When In<sub>3</sub>PAsSb (P3m1, no. 156) is calculated with GGA-PBEsol, the volumetric mass density is 5.402 g cm⁻³, the average nearest-neighbor distance is 2.626 Å, the lattice parameter a is 4.355 Å, the length of lattice vector c is 10.71 Å and the mean distance d<sub>avg</sub> of the 4 nearest atoms from the In site is 2.673 Å.
When TiAgAl<sub>2</sub> (Fm-3m, no. 225) is calculated with PET-OMat-S (machine-learned potential) (remark: without LO-TO splitting), the highest phonon wavenumber at q = 0 (without LO–TO splitting) is 284 cm-1.
We ran GGA-PBEsol on MnFeCo<sub>3</sub>Ni<sub>3</sub> (P-4m2, no. 115) (+3.6% biaxial strain in (001), no Poisson relaxation) and found that its electronic DOS in a window of about ±0.2 eV centered on the Fermi energy is 1.145 states/eV per atom, its maximum site-projected spin moment is 3.125 Bohr magnetons and its mean in-plane normal stress in the tension-positive convention is 12.54 GPa.
We ran RPBE on Pb<sub>2</sub>FeBiO<sub>6</sub> (P4/mmm, no. 123) and found that its maximum site-projected spin moment is 3.082 Bohr magnetons.
We ran GGA-PBEsol on LiVO<sub>2</sub> (R-3m, no. 166) and found that its electronic DOS in a window of about ±0.2 eV centered on the Fermi energy is 0.530 states/eV per atom and its average Fermi velocity is 2.887 10⁵ m/s.
We ran GGA-PBEsol on Ba<sub>3</sub>In<sub>2</sub>O<sub>6</sub> (I4/mmm, no. 139) and found that its computed bandgap is 0.9 eV. When it is measured, the band gap is 2.8 eV (tetragonal, powder).
When SrHfO3 (Imma) is calculated with PET-MAD-S 1.6 (machine-learned potential), the V/N is 14 A^3/atom.
When 1T-titanium diselenide (P-3m1, no. 164) is calculated with LDA, the electronic DOS in a window of about ±0.2 eV centered on the Fermi energy is 0.327 states/eV per atom and the average Fermi velocity is 4.258 10⁵ m/s.
We ran r2SCAN+rVV10 on WVS4 (P-3m1) (remark: doubtful: it includes the strain energy of another functional's geometry) and found that its E<sub>f</sub> is -1.0 eV/atom.
When AlInGa₆Sb₈ (F4̄3m, No. 216) (external pressure of 0.5 GPa) is calculated with r²SCAN, the lattice parameter a is 12.35 Å, the volumetric mass density is 5.409 g cm⁻³, the average nearest-neighbor distance is 2.662 Å, the shortest Al–neighbor distance in the first coordination shell is 2.680 Å, the longest Al–neighbour distance in the first coordination sphere is 2.680 Å and the volumetric strain is -0.934 %.
We ran GGA-PBEsol on Sc6BN7 (C2/m) (remark: without LO-TO splitting) and found that its highest phonon wavenumber at q = 0 (without LO–TO splitting) is 708 cm-1.
We ran PET-OMat-S (machine-learned potential) on a 2D sheet of Sn<sub>3</sub>GeS<sub>8</sub> (uniaxial Δa/a<sub>0</sub> = +1%, with a the shortest lattice vector) and found that its strain energy per atom is 0.743 meV atom⁻¹ and its in-plane uniaxial stress (+ tensile, − compressive) is 0.616 N/m.
When TiAuCu<sub>2</sub> (P4/mmm, no. 123) is calculated with GGA-PBE, the electronic DOS in a window of about ±0.2 eV centered on the Fermi energy is 0.768 states/eV per atom, the average Fermi velocity is 2.647 10⁵ m/s, the spin polarization around the Fermi energy is 25.35 % and the maximum site-projected spin moment is 0.361 Bohr magnetons.
We ran GGA-PBE on BaZrO<sub>2</sub> (R3m, no. 160) (-3% uniaxial deformation along [0001]) (remark: doubtful) and found that its electronic DOS in a window of about ±0.2 eV centered on the Fermi energy is 0.314 states/eV per atom.
When Zr<sub>2</sub>PbO<sub>3</sub> (P-6m2, no. 187) (pressure: 9 GPa) is calculated with PET-OMat-S (machine-learned potential), the V/N is 14 A^3/atom.
When KAlSTe (Pmm2, no. 25) is calculated with PET-OMAD-S (machine-learned potential) (remark: without LO-TO splitting), the highest phonon wavenumber at q = 0 (without LO–TO splitting) is 407 cm-1.